Crystal  Symmetry  System  Functional  Remark  Average volume per atom [Å³/atom]  experiment
CdNaI3  R-3  -2% biaxial strain in the (0001) plane  r2SCAN  -  36  -
Ga2La  P6/mmm  -1% uniaxial strain along [1-100]  r2SCAN  -  24  unstrained Ga2La (P6/mmm): volume = 23.71 Å³/atom (diffraction)
YRuPO  P4/nmm  +0.5% biaxial strain in the (001) plane  SevenNet-0 (machine-learned potential)  -  16  -
ReRh3As4  Pm  -  HSE06  -  15  -
OsKCsO4  I-4  -  r2SCAN  -  26  -
Pt4Pd  C2/m  at 8 GPa  vdW-DF-cx  -  15  -
Ni6PdCo2Fe3  Pm  -  PBEsol  -  11  -
Ta8Hg  I4/mmm  -  r2SCAN  -  18  -
AgSb2F12  P-1  -  vdW-DF2  -  15  volume = 14.65 Å³/atom (diffraction)
C10H14MgN4O8  P-1  -1.5% biaxial strain in the (001) plane  rVV10  -  9  unstrained C10H14MgN4O8 (P-1): volume = 9.69 Å³/atom (293 K, diffraction)
Cd2PbSe3  P3m1  -  HSE06  -  32  -
Ni4Co5Rh  P3m1  -  MACE-MPA-0 (machine-learned potential)  -  11  -
Ga4PdCo2Ir  C2/m  C2/m order  PBEsol  -  13  -
Ti2ZrMoO8  P422  -  CHGNet 0.3.0 (machine-learned potential)  -  11  -
RuHf2Ge  P2_1/m  -  HSE06  -  18  -
CaGeTe2  P4/mmm  -  HSE06  -  30  -
Ni2AgIO6  R3  +1% biaxial strain in the (0001) plane  HISS  not the ground state  12  -
PdCo5  P-3m1  -  PBEsol  -  11  -
GaMg2CuTe4  I-42m  -  PBEsol  -  30  -
α-HgNa  -  at 4 GPa  PET-OMat-S (machine-learned potential)  -  22  HgNa (Cmcm) at ambient pressure: volume = 25.26 Å³/atom (diffraction)
ordered ZnS0.5Te0.5  R3m  -  r2SCAN  -  24  -
MoCa2SrN4  Pmn2_1  -  PBEsol  -  17  -
ScTi3Si2  Fmm2  -  r2SCAN  -  16  -
hcp Ga  -  -  PBEsol  -  18  Ga (Cmcm): volume = 18.68 Å³/atom (257 K, diffraction)